Relaxed structures from a DFT study of interstitial Cr in TeO2 (P41212)

They can include metastable forms and reference structures, such as a clean host or a free molecule. Learned potentials proposed many of the starting structures, and made any amorphous part.

A periodic cell (1 Cr, 32 O and 16 Te atoms, charge +5, net moment 1 μB), relaxed in DD-RSH-CAM with forces of up to 0.29 eV/Å left:
49
Lattice="-9.6885 0 0 0 -9.6885 0 -4.8443 -4.8443 7.7035" pbc="T T T"
Te -0.147 -0.145 0.008
Te -4.67 -9.597 0.139
O -8.165 -6.293 0.271
O -8.145 -1.325 0.364
O -3.039 -1.161 0.494
O -3.125 -5.904 0.566
O -8.805 -8.687 1.21
O -8.894 -3.762 1.331
O -4.217 -8.395 1.447
O -4.021 -3.462 1.395
Te -2.425 -2.379 1.738
Te -7.534 -2.349 1.791
Te -2.62 -7.012 1.981
O -10.803 -10.24 2.196
O -10.915 -5.582 2.438
O -6.066 -10.362 2.471
Te -7.021 -7.178 2.687
O -6.139 -5.542 2.771
O -8.595 -11.412 3.164
O -3.287 -11.369 3.365
O -3.748 -6.459 3.364
O -8.557 -6.659 3.497
Te -9.727 -9.756 3.615
Te -4.999 -9.846 3.849
Te -9.865 -5.022 3.847
Te -4.913 -4.892 4.087
O -11.507 -3.72 4.196
O -11.302 -8.599 4.334
O -6.526 -8.139 4.324
O -6.569 -3.763 4.543
O -10.386 -10.991 4.918
Te -12.023 -11.871 5.003
O -5.512 -10.919 5.222
O -10.422 -6.077 5.254
O -5.404 -5.982 5.49
Te -11.855 -7.466 5.714
Te -7.192 -12.382 5.911
Te -7.216 -7.264 5.948
O -13.246 -9.055 6.249
O -8.308 -8.866 6.292
O -8.608 -4.049 6.368
O -13.541 -13.651 6.489
O -10.751 -7.971 7.131
O -6.017 -7.883 7.211
O -6.173 -12.986 7.346
O -11.144 -13.007 7.419
Te -14.441 -9.515 7.56
Cr -12.711 -12.706 7.696
Te -9.431 -9.434 7.694

A periodic cell (1 Cr, 32 O and 16 Te atoms, charge +4, net moment 2 μB), relaxed in DD-RSH-CAM with forces of up to 0.18 eV/Å left:
49
Lattice="-9.6885 0 0 0 -9.6885 0 -4.8443 -4.8443 7.7035" pbc="T T T"
O -8.147 -6.116 0.476
O -7.977 -1.238 0.459
O -3.102 -1.176 0.453
O -3.397 -6.285 0.684
O -4.166 -3.511 1.235
O -9.004 -3.616 1.338
O -4.219 -8.696 1.401
O -9.176 -8.583 1.383
Cr -4.727 -6.999 1.383
Te -7.458 -2.333 1.85
Te -7.828 -7.283 1.867
Te -2.643 -2.296 1.899
O -5.855 -5.767 2.288
Te -2.054 -7.204 2.427
O -11.097 -10.422 2.539
O -6.288 -10.445 2.455
O -11.24 -5.431 2.827
O -3.787 -6.884 3.032
O -3.844 -11.536 3.216
O -8.885 -6.644 3.213
O -8.643 -11.576 3.262
Te -9.731 -10.052 3.724
Te -5.066 -9.971 3.764
Te -5.001 -4.909 3.768
Te -9.853 -4.851 4.022
O -11.447 -8.053 4.189
O -6.55 -3.801 4.232
O -6.521 -8.53 4.297
O -11.2 -3.515 4.594
O -5.382 -6.057 5.141
O -5.595 -11.065 5.175
O -10.353 -10.761 5.307
O -10.384 -5.956 5.391
Te -7.037 -12.356 5.697
Te -7.016 -7.4 5.657
Te -12.069 -7.199 5.79
Te -11.826 -12.127 5.979
O -8.297 -8.887 6.232
O -8.445 -4.235 6.237
O -13.086 -8.876 6.279
O -13.042 -4.071 6.433
O -5.922 -12.936 7.024
O -5.872 -7.861 7.047
O -10.797 -7.782 7.025
O -10.652 -12.54 7.412
Te -9.617 -9.252 7.446
Te -14.359 -4.76 7.527
Te -14.365 -9.413 7.554
Te -9.478 -4.938 7.597

A periodic cell (1 Cr, 32 O and 16 Te atoms, charge +3, net moment 3 μB), relaxed in DD-RSH-CAM with forces of up to 0.14 eV/Å left:
49
Lattice="-9.6885 0 0 0 -9.6885 0 -4.8443 -4.8443 7.7035" pbc="T T T"
O -3.033 -1.254 0.421
O -8.161 -6.102 0.503
O -7.987 -1.164 0.507
O -3.32 -6.303 0.734
O -4.058 -8.725 1.325
O -9.01 -3.575 1.344
O -4.151 -3.506 1.281
O -9.148 -8.547 1.404
Cr -4.918 -7.069 1.433
Te -7.813 -7.249 1.89
Te -7.486 -2.274 1.894
Te -2.601 -2.312 1.928
Te -2.244 -7.114 2.118
O -5.961 -5.604 2.322
O -11.074 -10.435 2.494
O -6.232 -10.41 2.451
O -11.246 -5.418 2.699
O -3.851 -6.903 3.066
O -3.803 -11.513 3.233
O -8.64 -11.475 3.29
O -8.816 -6.624 3.267
Te -9.824 -9.943 3.762
Te -5.035 -9.947 3.782
Te -5.033 -4.878 3.775
Te -9.909 -4.893 3.96
O -11.439 -8.275 4.209
O -6.541 -3.713 4.25
O -6.502 -8.494 4.286
O -11.251 -3.546 4.58
O -5.592 -11.016 5.196
O -5.456 -6.02 5.154
O -10.375 -10.782 5.311
O -10.415 -6.011 5.319
Te -7.051 -12.328 5.735
Te -12.012 -7.362 5.701
Te -7.006 -7.383 5.661
Te -11.844 -12.147 5.969
O -8.377 -4.263 6.204
O -13.117 -8.987 6.297
O -8.239 -8.924 6.284
O -13.069 -4.072 6.429
O -10.77 -7.879 7.023
O -5.832 -7.842 7.028
O -5.923 -12.897 7.059
O -10.68 -12.574 7.396
Te -9.555 -9.295 7.504
Te -14.392 -9.413 7.588
Te -9.375 -4.968 7.591
Te -14.337 -4.765 7.566

A periodic cell (1 Cr, 32 O and 16 Te atoms, charge +2, net moment 4 μB), relaxed in DD-RSH-CAM with forces of up to 0.13 eV/Å left:
49
Lattice="-9.6885 0 0 0 -9.6885 0 -4.8443 -4.8443 7.7035" pbc="T T T"
O -2.968 -6.06 0.456
O -3.02 -1.26 0.457
O -8.008 -1.139 0.525
O -8.22 -6.109 0.557
O -3.917 -8.602 1.248
O -4.109 -3.546 1.337
O -9.216 -8.542 1.407
O -9.001 -3.556 1.373
Cr -5.092 -7.07 1.469
Te -7.876 -7.264 1.942
Te -2.252 -6.923 1.919
Te -7.502 -2.245 1.923
Te -2.578 -2.29 1.978
O -6.201 -10.352 2.446
O -6.129 -5.589 2.437
O -11.083 -10.421 2.54
O -11.151 -5.286 2.608
O -3.785 -6.661 2.959
O -3.81 -11.486 3.255
O -8.629 -11.439 3.309
O -8.901 -6.644 3.31
Te -9.89 -9.875 3.845
Te -5.035 -9.905 3.805
Te -5.066 -4.869 3.779
Te -9.909 -4.889 3.98
O -11.405 -8.469 4.347
O -6.494 -8.459 4.308
O -6.562 -3.683 4.295
O -11.313 -3.566 4.557
O -5.611 -10.967 5.212
O -5.42 -6.026 5.175
O -10.356 -10.852 5.345
O -10.47 -6.027 5.308
Te -6.991 -7.345 5.685
Te -7.081 -12.297 5.758
Te -11.966 -7.447 5.762
Te -11.886 -12.18 5.963
O -8.37 -4.269 6.203
O -8.278 -8.863 6.255
O -13.139 -9.032 6.355
O -13.131 -4.085 6.412
O -5.938 -12.889 7.063
O -10.757 -7.935 7.111
O -5.84 -7.836 7.054
O -10.759 -12.666 7.37
Te -14.411 -9.425 7.647
Te -9.464 -9.361 7.562
Te -9.338 -4.918 7.635
Te -14.375 -4.771 7.577

A periodic cell (1 Cr, 32 O and 16 Te atoms, charge +1, net moment 3 μB), relaxed in DD-RSH-CAM with forces of up to 0.11 eV/Å left:
49
Lattice="-9.6885 0 0 0 -9.6885 0 -4.8443 -4.8443 7.7035" pbc="T T T"
Te -9.43 -4.662 0.034
Te -4.573 -9.595 0.145
Te -0.96 -9.202 0.509
O -7.695 -1.384 0.503
O -7.974 -5.991 0.561
O -3.123 -6.041 0.584
O -3.148 -1.184 0.661
O -8.901 -8.629 1.134
O -8.888 -3.579 1.441
O -4.114 -3.613 1.382
O -4.233 -8.409 1.524
Te -7.396 -6.984 2.008
Te -7.311 -2.369 1.992
Te -2.61 -2.436 1.982
Te -2.659 -6.993 2.098
O -6.052 -10.381 2.415
O -10.853 -10.546 2.547
O -11.005 -5.47 2.468
O -6.313 -5.507 2.591
O -3.679 -11.519 3.35
O -8.407 -11.43 3.346
O -8.7 -6.658 3.271
O -3.828 -6.424 3.409
Te -5.005 -9.797 3.808
Te -9.838 -5.003 3.84
Te -9.731 -9.932 3.893
Te -5.099 -4.875 3.946
O -11.276 -3.493 4.149
O -6.46 -8.434 4.316
O -11.33 -8.596 4.39
O -6.693 -3.665 4.478
O -5.631 -10.879 5.16
O -10.448 -6.021 5.241
O -10.2 -10.985 5.326
O -5.567 -6.024 5.307
Te -12.054 -12.23 5.535
O -3.688 -3.964 5.679
Te -7.137 -12.097 5.756
Te -11.867 -7.531 5.793
Te -6.984 -7.406 5.785
O -8.235 -9.054 6.341
O -13.126 -9.03 6.36
O -8.268 -13.722 6.602
O -11.329 -13.209 7.028
O -5.823 -12.493 7.004
O -10.647 -8.004 7.098
O -5.856 -7.938 7.132
Cr -12.952 -4.623 7.349
Te -9.44 -9.555 7.641

A periodic cell (1 Cr, 32 O and 16 Te atoms, net moment 4 μB), relaxed in DD-RSH-CAM with forces of up to 0.14 eV/Å left:
49
Lattice="-9.6885 0 0 0 -9.6885 0 -4.8443 -4.8443 7.7035" pbc="T T T"
Te -9.419 -4.693 0.037
Te -4.658 -9.568 0.07
Te -1.057 -9.304 0.363
O -7.714 -1.349 0.475
O -8.035 -6.054 0.586
O -3.09 -6.051 0.558
O -3.278 -1.265 0.657
O -4.132 -3.675 1.415
O -8.879 -3.581 1.423
O -8.467 -8.545 1.549
O -4.235 -8.405 1.45
Te -7.34 -7.059 2.01
Te -7.321 -2.355 1.96
Te -2.656 -2.438 1.98
Te -2.68 -7.052 2.055
O -6.058 -10.371 2.426
O -10.914 -10.55 2.53
O -10.932 -5.587 2.479
O -6.261 -5.261 2.482
O -8.442 -11.401 3.291
O -3.855 -6.416 3.327
O -3.712 -11.536 3.369
O -8.523 -6.61 3.385
Te -9.751 -9.915 3.838
Te -5.016 -9.796 3.819
Te -9.787 -5.061 3.844
Te -5.119 -4.845 3.862
O -11.278 -3.559 4.188
O -6.479 -8.469 4.337
O -11.355 -8.582 4.39
O -6.721 -3.58 4.393
O -5.641 -10.862 5.182
O -5.66 -6.003 5.21
O -10.169 -10.974 5.282
O -10.408 -6.066 5.258
Te -12.006 -12.264 5.572
Te -7.192 -12.073 5.707
Te -11.878 -7.523 5.802
Te -6.992 -7.399 5.783
O -13.309 -3.943 5.853
O -13.112 -9.063 6.367
O -8.249 -9.052 6.374
O -8.39 -13.708 6.478
O -5.884 -12.543 6.939
O -11.213 -13.155 7.106
O -10.678 -8.028 7.12
O -5.823 -7.92 7.1
Cr -12.997 -14.165 7.582
Te -9.459 -9.583 7.651

A periodic cell (1 Cr, 32 O and 16 Te atoms, charge -1, net moment 3 μB), relaxed in DD-RSH-CAM with forces of up to 0.17 eV/Å left:
49
Lattice="-9.6885 0 0 0 -9.6885 0 -4.8443 -4.8443 7.7035" pbc="T T T"
Te -4.74 -9.514 0.034
Te -9.415 -4.752 0.032
Cr -8.228 -9.223 0.095
Te -1.124 -9.286 0.328
O -7.791 -1.317 0.435
O -2.995 -6.122 0.523
O -8.161 -6.219 0.659
O -3.471 -1.264 0.724
O -4.274 -8.377 1.426
O -8.877 -3.644 1.423
O -4.024 -3.744 1.454
O -8.223 -8.633 1.856
Te -7.372 -2.333 1.929
Te -2.675 -7.12 2.049
Te -2.654 -2.359 1.978
Te -7.254 -7.048 2.104
O -6.052 -10.384 2.427
O -6.218 -5.106 2.352
O -11.012 -10.44 2.537
O -10.85 -5.681 2.474
O -8.541 -11.373 3.205
O -3.898 -6.288 3.231
O -3.718 -11.554 3.399
O -8.396 -6.541 3.502
Te -9.801 -9.877 3.846
Te -5.018 -9.797 3.811
Te -5.096 -4.772 3.772
Te -9.779 -5.075 3.858
O -11.293 -3.607 4.187
O -6.852 -3.512 4.229
O -6.447 -8.434 4.337
O -11.362 -8.574 4.442
O -5.699 -5.952 5.085
O -5.67 -10.839 5.168
O -10.225 -10.974 5.255
O -10.409 -6.09 5.274
Te -12.053 -12.357 5.589
Te -7.25 -12.086 5.63
Te -6.913 -7.331 5.787
Te -11.861 -7.525 5.867
O -13.199 -4.134 5.929
O -8.486 -13.678 6.411
O -13.014 -9.149 6.438
O -8.214 -9.035 6.401
O -5.869 -12.697 6.676
O -5.688 -7.937 7.015
O -11.18 -13.029 7.179
O -10.646 -8.027 7.172
Te -9.395 -9.6 7.674

A periodic cell (1 Cr, 32 O and 16 Te atoms, charge -2, net moment 4 μB), relaxed in DD-RSH-CAM with forces of up to 0.13 eV/Å left:
49
Lattice="-9.6885 0 0 0 -9.6885 0 -4.8443 -4.8443 7.7035" pbc="T T T"
O -3.235 -1.262 0.4
O -8.029 -1.147 0.588
O -3.808 -3.849 1.16
O -8.929 -3.647 1.196
O -4.294 -8.7 1.293
O -9.058 -8.372 1.442
Te -2.515 -6.895 1.693
Te -2.666 -2.339 1.793
Te -7.932 -6.908 1.954
Te -7.56 -2.277 1.955
Cr -5.188 -7.222 2.222
O -1.462 -5.308 2.262
O -6.389 -10.38 2.65
O -1.761 -10.343 2.686
O -4.077 -2.033 2.985
O -5.816 -5.64 3.065
O -8.822 -11.58 3.23
Te -4.936 -10.044 3.73
Te -10.045 -4.731 3.684
Te -10.137 -9.758 3.832
O -8.384 -7.383 3.864
O -3.52 -6.492 4.22
O -11.241 -3.435 4.167
O -11.407 -8.322 4.329
Te -4.756 -4.775 4.285
O -6.022 -8.348 4.391
O -6.385 -3.593 4.385
O -10.551 -5.876 5.041
O -5.461 -10.907 5.272
O -10.548 -10.649 5.41
Te -7.278 -7.511 5.452
Te -12.116 -7.186 5.625
Te -7.072 -12.238 5.795
O -5.332 -5.588 5.855
Te -12.041 -12.108 6.028
O -8.361 -9.044 5.957
O -13.36 -8.765 6.08
O -8.257 -4.191 6.287
O -13.043 -13.793 6.581
O -10.586 -12.813 6.929
O -5.787 -12.821 6.995
O -10.638 -8.108 7.124
O -6.129 -8.107 7.14
Te -9.51 -9.512 7.423
Te -4.801 -9.376 7.428
Te -9.555 -4.795 7.467
O -12.542 -11.148 7.57
O -7.54 -11.071 7.642
Te -14.445 -14.379 7.674

A periodic cell (1 Cr, 32 O and 16 Te atoms, charge +6), relaxed in DD-RSH-CAM with forces of up to 0.15 eV/Å left:
49
Lattice="-9.6885 0 0 0 -9.6885 0 -4.8443 -4.8443 7.7035" pbc="T T T"
Te -0.237 -0.23 0.034
Te -4.614 -9.632 0.175
O -8.177 -6.407 0.164
O -8.206 -1.33 0.348
O -3.02 -1.162 0.507
O -3.123 -5.873 0.584
O -8.801 -8.709 1.218
O -8.899 -3.764 1.321
O -4.06 -3.45 1.392
O -4.201 -8.392 1.451
Te -7.548 -2.356 1.77
Te -2.459 -2.432 1.761
Te -2.611 -6.974 2.006
O -10.757 -10.245 2.149
O -6.03 -10.374 2.449
O -10.923 -5.543 2.448
Te -6.982 -7.138 2.68
O -6.12 -5.498 2.781
O -8.574 -11.403 3.158
O -3.263 -11.363 3.37
O -3.751 -6.436 3.387
O -8.538 -6.645 3.47
Te -9.694 -9.744 3.59
Te -4.996 -9.843 3.849
Te -9.845 -5.004 3.847
Te -4.906 -4.869 4.117
O -11.494 -3.702 4.221
O -11.275 -8.604 4.31
O -6.524 -8.118 4.312
O -6.562 -3.746 4.554
O -10.339 -10.973 4.902
Te -11.982 -11.831 5.004
O -5.522 -10.887 5.242
O -10.384 -6.087 5.242
O -5.42 -5.953 5.527
Te -11.818 -7.456 5.686
Te -7.195 -12.401 5.94
Te -7.253 -7.285 5.921
O -13.246 -9.036 6.242
O -8.291 -8.893 6.293
O -8.609 -4.058 6.38
O -13.567 -13.64 6.484
O -10.725 -7.971 7.113
O -6.015 -7.865 7.201
O -6.183 -13.045 7.379
O -11.258 -13.017 7.517
Te -4.787 -9.456 7.524
Cr -12.803 -12.797 7.693
Te -9.446 -9.45 7.688

A periodic cell (1 Cr, 32 O and 16 Te atoms, charge +1, net moment 3 μB), relaxed in DD-RSH-CAM with forces of up to 0.14 eV/Å left:
49
Lattice="-9.6885 0 0 0 -9.6885 0 -4.8443 -4.8443 7.7035" pbc="T T T"
O -3.355 -5.972 0.237
O -3.008 -1.278 0.449
O -8.05 -1.072 0.546
O -8.177 -6.055 0.565
O -3.88 -8.653 1.268
O -4.067 -3.559 1.332
O -9.24 -8.446 1.391
Cr -4.994 -7.064 1.43
O -9.018 -3.517 1.36
Te -7.815 -7.236 1.925
Te -7.481 -2.239 1.87
Te -2.587 -2.322 1.968
Te -2.104 -6.993 2.064
O -6.157 -10.334 2.402
O -6.096 -5.633 2.444
O -11.06 -10.433 2.57
O -11.044 -5.269 2.552
O -3.732 -6.621 2.928
O -3.806 -11.488 3.248
O -8.558 -11.444 3.292
O -8.803 -6.599 3.314
Te -5.03 -9.894 3.794
Te -5.049 -4.89 3.794
Te -9.873 -9.893 3.882
Te -9.867 -4.87 3.99
O -6.507 -8.467 4.308
O -6.568 -3.723 4.286
O -11.356 -8.685 4.591
O -11.348 -3.633 4.567
O -5.639 -10.972 5.173
O -10.441 -6.068 5.244
O -5.381 -6.042 5.188
O -10.225 -11.026 5.315
Te -7.119 -12.303 5.718
Te -7.04 -7.356 5.681
Te -11.984 -7.429 5.799
Te -11.833 -12.171 5.95
O -8.422 -8.735 6.167
O -8.39 -4.28 6.207
O -13.155 -13.719 6.422
O -13.241 -8.993 6.359
O -5.969 -12.866 7.026
O -5.951 -7.898 7.084
O -10.925 -7.706 7.25
O -10.76 -12.692 7.383
Te -14.393 -14.406 7.588
Te -9.428 -9.436 7.567
Te -14.443 -9.439 7.678
Te -9.336 -4.945 7.657

A periodic cell (1 Cr, 32 O and 16 Te atoms, charge +6), relaxed in DD-RSH-CAM with forces of up to 0.23 eV/Å left:
49
Lattice="-9.6885 0 0 0 -9.6885 0 -4.8443 -4.8443 7.7035" pbc="T T T"
Cr -7.9 -9.322 0.102
Te -4.614 -4.809 0.111
Te -9.409 -4.576 0.072
Te -4.486 -9.795 0.311
O -7.445 -1.17 0.475
O -3.085 -6.091 0.582
O -7.993 -5.853 0.638
O -3.213 -1.466 0.747
O -8.738 -8.694 1.282
O -8.912 -3.341 1.394
O -4.087 -8.549 1.591
O -4.039 -3.788 1.585
Te -2.359 -2.489 2.044
Te -2.562 -6.997 2.09
Te -7.322 -6.81 2.052
Te -7.255 -2.394 2.07
O -10.955 -10.494 2.313
O -5.814 -10.428 2.44
O -6.189 -5.289 2.508
O -11.05 -5.496 2.592
O -8.343 -11.183 3.27
O -8.622 -6.52 3.326
O -3.895 -6.464 3.356
O -3.313 -11.547 3.598
Te -9.924 -9.787 3.663
Te -5.079 -9.498 3.838
Te -4.897 -4.827 3.763
Te -9.85 -5.054 3.96
O -6.607 -3.225 4.043
O -6.613 -8.365 4.216
O -11.414 -8.576 4.339
O -11.535 -3.787 4.466
O -10.477 -11.017 5.017
O -5.699 -10.608 5.246
O -5.956 -5.58 5.217
Te -12.108 -11.955 5.277
O -10.294 -6.179 5.333
Te -7.14 -11.821 5.442
Te -7.367 -7.684 5.83
Te -11.794 -7.535 5.854
O -8.26 -9.293 6.353
O -13.128 -9.034 6.357
O -13.642 -4.543 6.462
O -5.915 -12.668 6.642
O -7.995 -4.456 6.701
O -5.982 -7.836 7.012
Te -6.066 -4.811 6.97
O -10.547 -8.098 7.119
O -11.492 -13.232 7.538

A periodic cell (1 Cr, 32 O and 16 Te atoms, charge +5, net moment 1 μB), relaxed in DD-RSH-CAM with forces of up to 0.14 eV/Å left:
49
Lattice="-9.6885 0 0 0 -9.6885 0 -4.8443 -4.8443 7.7035" pbc="T T T"
O -3.732 -6.085 0.246
O -8.304 -6.231 0.424
O -7.952 -1.308 0.439
O -3.002 -1.15 0.498
O -4.093 -3.573 1.125
Cr -4.777 -6.98 1.279
O -9.188 -8.741 1.359
O -4.132 -8.61 1.352
O -8.987 -3.649 1.362
Te -8.011 -7.323 1.879
Te -7.448 -2.365 1.868
Te -2.594 -2.343 1.918
O -5.874 -5.832 2.225
O -6.266 -10.458 2.455
Te -1.85 -7.035 2.563
O -11.132 -10.521 2.71
O -3.713 -6.664 2.821
O -9.342 -6.752 3.03
O -11.357 -5.254 3.128
O -3.877 -11.645 3.17
O -8.625 -11.595 3.317
Te -4.89 -4.975 3.633
Te -5.01 -10.011 3.738
Te -9.708 -10.066 3.785
O -11.52 -8.019 4.203
O -6.489 -3.893 4.224
O -6.399 -8.545 4.274
Te -9.868 -4.743 4.267
O -11.05 -3.334 4.76
O -5.23 -6.136 5.033
O -5.54 -11.093 5.174
O -10.268 -10.596 5.498
O -10.438 -5.944 5.544
Te -6.942 -12.396 5.62
Te -6.867 -7.337 5.569
Te -12.109 -7.216 5.864
Te -11.923 -12.074 6.125
O -8.227 -8.828 6.081
O -8.561 -4.262 6.249
O -13.134 -8.916 6.284
O -12.995 -4.051 6.424
O -5.89 -13.001 6.999
O -5.832 -7.772 7.047
O -10.839 -7.876 7.064
Te -9.488 -9.286 7.298
Te -14.348 -4.809 7.452
O -10.833 -12.494 7.592
Te -14.422 -9.379 7.565
Te -9.428 -5.023 7.692

A periodic cell (1 Cr, 32 O and 16 Te atoms, charge -3, net moment 1 μB), relaxed in DD-RSH-CAM with forces of up to 0.11 eV/Å left:
49
Lattice="-9.6885 0 0 0 -9.6885 0 -4.8443 -4.8443 7.7035" pbc="T T T"
O -6.476 -3.446 0.031
Te -4.892 -4.45 0.07
O -7.832 -1.061 0.621
O -3.516 -1.301 0.737
O -9.257 -3.256 1.13
O -8.887 -8.218 1.243
Cr -5.313 -6.801 1.391
O -4.458 -8.57 1.471
Te -7.927 -6.615 1.561
O -4.229 -3.764 1.712
Te -2.595 -6.903 1.792
Te -7.608 -2.329 1.921
Te -2.733 -2.369 2.068
O -11.058 -5.429 2.33
O -6.178 -10.584 2.57
O -1.722 -10.515 2.724
O -5.673 -5.859 2.985
O -8.798 -11.398 3.248
O -3.892 -11.744 3.484
O -8.339 -7.067 3.496
Te -4.949 -9.963 3.785
Te -9.956 -9.829 3.811
Te -9.861 -4.994 3.755
O -6.033 -8.312 4.103
O -3.285 -6.571 4.058
Te -4.724 -4.809 4.17
O -10.955 -3.658 4.387
O -6.322 -3.7 4.4
O -11.444 -8.61 4.676
O -8.317 -9.248 5.123
Te -7.436 -7.653 5.101
O -10.315 -6.159 5.095
O -5.635 -10.748 5.341
O -10.31 -10.811 5.363
Te -12.183 -7.253 5.633
O -5.13 -5.668 5.792
Te -6.998 -12.215 5.86
Te -11.835 -12.078 5.905
O -4.003 -8.504 6.036
O -12.837 -4.139 6.496
O -8.202 -4.223 6.573
O -5.604 -12.845 6.889
O -6.505 -8.235 7.09
O -10.546 -12.571 7.232
O -12.678 -11.04 7.256
Te -5.01 -9.217 7.443
Te -14.253 -14.362 7.576
O -7.367 -11.199 7.632
Te -9.564 -14.476 7.661

A periodic cell (1 Cr, 32 O and 16 Te atoms, charge -4), relaxed in DD-RSH-CAM with forces of up to 0.13 eV/Å left:
49
Lattice="-9.6885 0 0 0 -9.6885 0 -4.8443 -4.8443 7.7035" pbc="T T T"
Te -4.734 -9.634 0.126
O -7.691 -5.837 0.086
Te -4.378 -4.08 0.121
Cr -4.511 -6.571 0.8
O -3.35 -1.131 0.879
O -8.059 -0.762 0.85
O -9.397 -7.96 0.974
O -9.005 -3.407 1.083
O -4.32 -8.443 1.473
Te -7.737 -6.856 1.681
O -4.487 -3.408 1.918
Te -7.488 -2.179 1.925
O -5.757 -5.942 2.26
Te -2.672 -2.219 2.264
Te -2.483 -7.007 2.363
O -6.052 -10.513 2.517
O -11.111 -10.49 2.66
O -10.849 -5.584 2.664
O -8.572 -11.422 3.334
O -3.676 -11.434 3.73
O -6.807 -3.853 3.716
Te -5.298 -4.902 3.773
Te -5.133 -9.764 3.941
Te -9.746 -9.737 3.923
O -6.523 -8.39 4.099
O -3.29 -6.86 4.087
Te -9.634 -5.243 4.066
O -8.78 -6.925 4.168
O -11.194 -3.548 4.378
O -11.173 -8.533 4.683
O -5.966 -6.049 5.076
O -10.272 -10.92 5.247
O -5.872 -10.76 5.311
O -8.486 -9.239 5.486
O -10.684 -5.904 5.473
Te -7.361 -7.598 5.592
Te -7.331 -12.288 5.807
Te -11.741 -12.159 5.76
Te -12.028 -7.369 5.817
O -13.372 -9.024 6.043
O -5.771 -13.137 6.26
O -12.97 -4.207 6.379
O -8.354 -4.382 6.477
O -6.056 -8.318 6.888
O -10.514 -12.64 7.119
O -10.814 -7.961 7.314
Te -14.33 -14.271 7.543
O -7.655 -11.549 7.459
Te -14.372 -9.516 7.53

A periodic cell (1 Cr, 32 O and 16 Te atoms, charge -4, net moment 4 μB), relaxed in DD-RSH-CAM with forces of up to 0.12 eV/Å left:
49
Lattice="-9.6885 0 0 0 -9.6885 0 -4.8443 -4.8443 7.7035" pbc="T T T"
Te -4.738 -9.646 0.131
O -7.66 -5.857 0.068
Te -4.363 -3.956 0.096
Cr -4.657 -6.514 0.693
O -9.383 -7.977 0.941
O -3.317 -1.083 0.938
O -8.077 -0.755 0.866
O -8.995 -3.431 1.096
O -4.369 -8.386 1.429
Te -7.743 -6.879 1.666
Te -7.49 -2.174 1.932
O -4.447 -3.445 1.953
O -5.796 -5.926 2.261
Te -2.621 -2.209 2.281
Te -2.414 -7.059 2.368
O -6.044 -10.52 2.522
O -11.087 -10.48 2.706
O -10.775 -5.636 2.659
O -8.565 -11.432 3.352
O -3.657 -11.416 3.732
Te -5.277 -4.889 3.748
O -6.775 -3.832 3.717
Te -5.128 -9.763 3.938
Te -9.742 -9.743 3.983
O -6.54 -8.403 4.109
O -3.255 -6.895 4.092
Te -9.626 -5.222 4.084
O -8.728 -6.874 4.193
O -11.276 -3.554 4.272
O -11.133 -8.537 4.765
O -5.948 -6.046 5.061
O -10.285 -10.963 5.28
O -5.852 -10.762 5.309
O -8.507 -9.199 5.548
O -10.687 -5.878 5.474
Te -7.324 -7.552 5.595
Te -11.809 -12.232 5.712
Te -7.342 -12.29 5.823
Te -12.048 -7.35 5.818
O -13.351 -9.006 6.045
O -5.789 -13.129 6.309
O -13.034 -4.281 6.311
O -8.344 -4.392 6.486
O -6.026 -8.312 6.889
O -10.602 -12.826 7.01
O -7.702 -11.5 7.436
O -10.815 -7.886 7.363
Te -14.359 -14.301 7.534
Te -14.355 -9.523 7.527

A periodic cell (32 O and 16 Te atoms), relaxed in HSE06 with forces of up to 0.22 eV/Å left:
48
Lattice="-9.6885 0 0 0 -9.6885 0 -4.8443 -4.8443 7.7035" pbc="T T T"
Te -9.531 -9.53 0.023
Te -4.693 -9.532 0.016
Te -9.52 -4.696 0.005
Te -4.688 -4.688 0.027
O -7.937 -6.036 0.479
O -3.137 -6.015 0.519
O -7.975 -1.165 0.53
O -3.125 -1.176 0.519
O -8.989 -8.424 1.431
O -4.139 -8.44 1.429
O -8.973 -3.603 1.42
O -4.144 -3.588 1.442
Te -7.426 -7.113 1.933
Te -2.588 -7.101 1.941
Te -7.43 -2.269 1.94
Te -2.586 -2.266 1.945
O -10.962 -10.357 2.453
O -6.127 -10.364 2.461
O -10.994 -5.5 2.455
O -6.119 -5.515 2.453
O -8.552 -11.447 3.345
O -3.698 -11.414 3.345
O -8.557 -6.566 3.318
O -3.703 -6.598 3.349
Te -9.847 -9.848 3.863
Te -5.014 -9.838 3.867
Te -9.863 -4.992 3.857
Te -5.007 -5.009 3.87
O -6.605 -8.551 4.394
O -11.425 -8.537 4.385
O -11.436 -3.696 4.403
O -6.588 -3.703 4.395
O -10.373 -10.962 5.272
O -5.516 -10.961 5.277
O -10.364 -6.121 5.261
O -5.527 -6.135 5.265
Te -11.962 -12.262 5.808
Te -7.113 -12.271 5.798
Te -11.949 -7.422 5.794
Te -7.119 -7.436 5.806
O -13.255 -8.996 6.303
O -8.42 -8.987 6.323
O -13.266 -4.144 6.321
O -8.428 -4.138 6.312
O -10.847 -12.797 7.218
O -6.009 -12.799 7.215
O -5.999 -7.978 7.203
O -10.844 -7.949 7.21

A periodic cell (1 Cr, 32 O and 16 Te atoms, charge +1, net moment 3 μB), relaxed in HSE06 with forces of up to 0.20 eV/Å left:
49
Lattice="-9.6885 0 0 0 -9.6885 0 -4.8443 -4.8443 7.7035" pbc="T T T"
Te -9.465 -4.685 0.034
Te -4.599 -9.61 0.138
Te -0.978 -9.238 0.506
O -3.103 -6.06 0.548
O -7.969 -6.017 0.523
O -7.729 -1.387 0.485
O -3.148 -1.218 0.635
O -8.924 -8.662 1.201
O -4.128 -3.643 1.404
O -4.237 -8.413 1.537
O -8.912 -3.6 1.471
Te -7.37 -7.006 1.996
Te -2.588 -2.474 1.988
Te -7.305 -2.377 1.991
Te -2.62 -7.018 2.081
O -6.038 -10.368 2.389
O -10.971 -5.456 2.443
O -10.839 -10.548 2.536
O -6.275 -5.503 2.546
O -8.672 -6.672 3.298
O -3.659 -11.535 3.378
O -8.391 -11.431 3.383
O -3.78 -6.455 3.437
Te -4.989 -9.759 3.799
Te -9.802 -4.988 3.849
Te -9.716 -9.901 3.898
Te -5.061 -4.87 3.947
O -11.272 -3.473 4.132
O -6.481 -8.407 4.285
O -11.35 -8.567 4.366
O -6.683 -3.649 4.445
O -5.609 -10.838 5.182
O -10.427 -5.996 5.273
O -5.547 -6.018 5.333
O -10.197 -10.958 5.353
Te -12.065 -12.2 5.535
O -3.7 -3.968 5.677
Te -7.14 -12.081 5.756
Te -11.898 -7.5 5.796
Te -7.014 -7.38 5.786
O -8.265 -9.065 6.301
O -13.171 -9.035 6.326
O -8.271 -13.744 6.579
O -11.337 -13.207 7.039
O -5.802 -12.476 7.015
O -10.683 -8.001 7.127
O -5.901 -7.925 7.169
Cr -12.992 -14.29 7.367
Te -9.466 -9.58 7.632
